molybdenum chromium tantalum nitride (Mo2CrTaN4) (P-3m1, No. 164) / MACE-MPA-0 (machine-learned potential) / bulk modulus: 396 GPa
Ta-W-Rh compound TaW2Rh (Fm-3m, No. 225) / PBEsol / formation energy: 0.17 eV per atom
zircon-type LuVO4 (I41/amd) / PET-MAD-S 1.6+D3(BJ) (machine-learned potential) / bulk modulus: 141 GPa [measured: bulk modulus 147 GPa (powder, high-pressure X-ray diffraction in methanol-ethanol)]
LaGe (lanthanum monogermanide) (P63/mmc, No. 194), NiAs-type starting geometry / r2SCAN / density of states within about 0.2 eV of the Fermi level: 1.172 states/eV per atom / energy relative to the Cmcm structure: 368.8 meV/atom
C12H14N4O6Zn (P-1, No. 2) / r2SCAN+D3(BJ) / lattice constant a: 5.042 Å / lattice constant b: 6.323 Å / lattice constant c: 12.14 Å / density: 1.810 g/cm³ / mean distance to the nearest neighbour: 1.177 Å [measured: b = 6.469, c = 12.343 Å (single crystal, 273 K, single-crystal X-ray diffraction, on the paper's own axes)]
Ag2CdSiTe4 (C2, No. 5) / PBEsol (remark: doubtful: it relaxed to a cell whose proportions differ from the given one's by over 8%) / volume: 30.6 Å³ per atom
TaRh2B4 (Immm) / HSE06 / density of states within about 0.2 eV of the Fermi level: 0.170 states/eV per atom / shear modulus (Hill average): 182.9 GPa / Young's modulus (Hill average): 462.8 GPa / Poisson's ratio (Hill average): 0.265 / longitudinal speed of sound in a polycrystal: 7.244 km/s / transverse speed of sound in a polycrystal: 4.096 km/s
molybdenum rhenium boride (MoRe2B4) (Immm, No. 71) / PBEsol / volume: 9.4 Å³ per atom
Ti-Co-Al compound TiCo4Al3 (I4/mmm, No. 139), under an applied pressure of 9 GPa / EAM (force field) / volume: 12.7 Å³ per atom
CoAsS3 (C2/m) / LAK (remark: doubtful: it includes the strain energy of another functional's geometry) / formation energy: -0.16 eV per atom
Ba2NiAg3Si2 (P3m1), on the lattice of Ba2NiCu3Si2 / MACE-MPA-0 (machine-learned potential) / bulk modulus: 85 GPa
C20H28Cl2O4 (P21/c, No. 14) / rVV10 / lowest optical phonon at the zone centre (negative if imaginary): 23.88 cm⁻¹